Calculated properties

With PBE0, we obtain for Sn2PbMgTe4 [#10] a calculated widest gap near the Fermi level of 0.864 eV and a calculated gap between filled and empty levels of 0.864 eV.
With DFT-HSE06, we obtain for Cd substituting for Al in Sr3Al2As4 [C2/c] (1 in 8) a calculated widest gap near the Fermi level of 1.658 eV and a calculated gap between filled and empty levels of 0.000 eV.
With mBJ, we obtain for Ca substituting for Ba in BaSe2S [P-421m] (1 in 8) a calculated widest gap near the Fermi level of 1.710 eV and a calculated gap between filled and empty levels of 1.710 eV.
With DFT-HSE06, we obtain for a neutral vacancy on the arsenic sublattice in ScBaAsO5 [#15] (32-atom cell) a calculated widest gap near the Fermi level of 3.495 eV, a calculated gap between filled and empty levels of 1.266 eV, a net spin moment of the cell of 1 μB and a largest spin moment on one atom of 0.439 μB.
In experiments on undoped InSe (P63/mmc), the band gap is 1.28 eV. With r2SCAN+D4, we obtain for substitutional gold on the selenium site in beta-InSe (1 in 16) (remark: doubtful: the moment doesn't fit the electron count, so bands are partly filled on this k-mesh) a calculated widest gap near the Fermi level of 0.708 eV and a calculated gap between filled and empty levels of 0.000 eV.
With HSE12s, we obtain for substitutional vanadium on the manganese site in MnNa2TeO6 [#146] (1 in 4) (remark: doubtful) a calculated widest gap near the Fermi level of 3.733 eV.
Calculations on a neutral vacancy on the oxygen sublattice (site 3 of 3) in ordered Ba0.5Sr0.5Al2O4 [#44] (28-atom cell) with RS-DDH yield a calculated widest gap near the Fermi level of 5.580 eV and a calculated gap between filled and empty levels of 5.580 eV.
In experiments on undoped Bi6Ca4O13 (Amm2), the band gap is 2.82 eV (powder, diffuse reflectance). Calculations on substitutional barium on the calcium site in Bi6Ca4O13 [#6] (1 in 8) with DD-PBE0 yield a calculated widest gap near the Fermi level of 3.591 eV and a calculated gap between filled and empty levels of 3.591 eV.
Calculations on substitutional antimony on the phosphorus site (site 1 of 5) in AlIn5P5As [#8] (1 in 15) with DFT-HSE06 yield a calculated widest gap near the Fermi level of 1.404 eV and a calculated gap between filled and empty levels of 1.404 eV.
Calculations on BeGePAs [#24] with DFT (LDA) yield a calculated widest gap near the Fermi level of 0.648 eV and a calculated gap between filled and empty levels of 0.648 eV.
With DFT-HSE06, we obtain for AlSc4YN6 [#12] a calculated widest gap near the Fermi level of 1.259 eV and a calculated gap between filled and empty levels of 1.259 eV.
With r2SCANh, we obtain for Sn2Ge3SiN8 [R3m] a calculated widest gap near the Fermi level of 2.730 eV and a calculated gap between filled and empty levels of 2.730 eV.
In experiments on undoped AlN (P63mc), the band gap is 6.19 eV (7 K). Calculations on substitutional chlorine on the nitrogen site in rock salt AlN (12.5% Cl) with MS2 yield a calculated widest gap near the Fermi level of 2.849 eV and a calculated gap between filled and empty levels of 0.000 eV.
Calculations on SnMnCa2Se4 [#10] with r2SCANh yield a calculated widest gap near the Fermi level of 1.882 eV, a calculated gap between filled and empty levels of 1.882 eV and a largest spin moment on one atom of 4.696 μB.
With DFT-HSE06, we obtain for a neutral vacancy on the sulfur sublattice (next to 1 Cu, 1 Ge and 2 Ir) in IrCuGeS4 [#74] (28-atom cell) a calculated widest gap near the Fermi level of 1.062 eV and a calculated gap between filled and empty levels of 1.062 eV.
Calculations on a neutral vacancy on the hydrogen sublattice (site 2 of 2) in RhLi3H4 [#63] (48-atom cell) with mBEEF yield a calculated widest gap near the Fermi level of 0.351 eV and a calculated gap between filled and empty levels of 0.351 eV.
With HSE06+D3(BJ), we obtain for Cl substituting for S in Ga2SeS [R-3m] (1 in 8) (remark: doubtful) a calculated widest gap near the Fermi level of 0.566 eV, a net spin moment of the cell of 0.500 μB and a largest spin moment on one atom of 0.045 μB.
Calculations on InScMgS4 [#74] with DD-RSH-CAM yield a calculated widest gap near the Fermi level of 2.189 eV and a calculated gap between filled and empty levels of 2.189 eV.
With DFT-PBEsol, we obtain for RbCdGeAs2 [P-1] a calculated widest gap near the Fermi level of 0.703 eV and a calculated gap between filled and empty levels of 0.703 eV.
Calculations on KLaO2 [P63/mmc] with DFT-HSE06 yield a calculated widest gap near the Fermi level of 5.272 eV and a calculated gap between filled and empty levels of 5.272 eV.
With LAK, we obtain for a neutral F vacancy in YLuF6 [Fm-3m] (32-atom cell) a calculated widest gap near the Fermi level of 5.141 eV and a calculated gap between filled and empty levels of 0.000 eV.
With DFT-HSE06, we obtain for substitutional bismuth on the tantalum site (site 1 of 2) in Ta4SrO11 [#182] (1 in 8) a calculated widest gap near the Fermi level of 3.758 eV and a calculated gap between filled and empty levels of 3.758 eV.
In experiments on Mg2SiO4 (forsterite, Pnma), the band gap is 7.8 eV. With r2SCANh, we obtain for ringwoodite (Mg2SiO4) a calculated widest gap near the Fermi level of 6.888 eV and a calculated gap between filled and empty levels of 6.888 eV.
Calculations on Ge substituting for Sn in CsKZnSn [P21/m] (1 in 8) with DFT-HSE06 yield a calculated widest gap near the Fermi level of 0.557 eV and a calculated gap between filled and empty levels of 0.557 eV.
Calculations on Sn2CaO4 [#74] with PBE0 yield a calculated widest gap near the Fermi level of 3.020 eV and a calculated gap between filled and empty levels of 3.020 eV.
Calculations on a neutral vacancy on the yttrium sublattice (site 1 of 2) in AgY2NaSe4 [#10] (32-atom cell) with HSE12s (remark: doubtful: a hybrid seldom loses a moment, so this one has probably kept a false state from its start) yield a calculated widest gap near the Fermi level of 2.072 eV, a calculated gap between filled and empty levels of 0.000 eV, a net spin moment of the cell of 0.000 μB and a largest spin moment on one atom of 0.000 μB.
Calculations on a neutral vacancy on the silver sublattice (site 2 of 2) in SnAg2SrS3Se [#1] (32-atom cell) with DFT-HSE06 yield a calculated widest gap near the Fermi level of 1.141 eV and a calculated gap between filled and empty levels of 0.000 eV.
With r2SCAN+rVV10, we obtain for Pb substituting for Sc in ScF3 [Pm-3m] (1 in 8) (remark: doubtful: this method may have relaxed the cell to another structure than the given one) a calculated widest gap near the Fermi level of 3.589 eV and a calculated gap between filled and empty levels of 0.238 eV.
With TPSSh, we obtain for substitutional tellurium on the selenium site in Zr3S5Se [#1] (1 in 4) a calculated widest gap near the Fermi level of 1.258 eV and a calculated gap between filled and empty levels of 1.258 eV.
With B3LYP, we obtain for a neutral F vacancy in HfAsO4F [C2/m] (28-atom cell) a calculated widest gap near the Fermi level of 2.947 eV, a calculated gap between filled and empty levels of 2.259 eV, a net spin moment of the cell of 1 μB and a largest spin moment on one atom of 0.178 μB.
Calculations on Ga3Cr [#136] with M11 yield a calculated widest gap near the Fermi level of 4.665 eV and a calculated gap between filled and empty levels of 4.665 eV.
Calculations on substitutional vanadium on the tantalum site in ordered YTa0.5Nb0.5O4 [#8] (1 in 4) with DFT-HSE06 yield a calculated widest gap near the Fermi level of 4.441 eV and a calculated gap between filled and empty levels of 4.441 eV.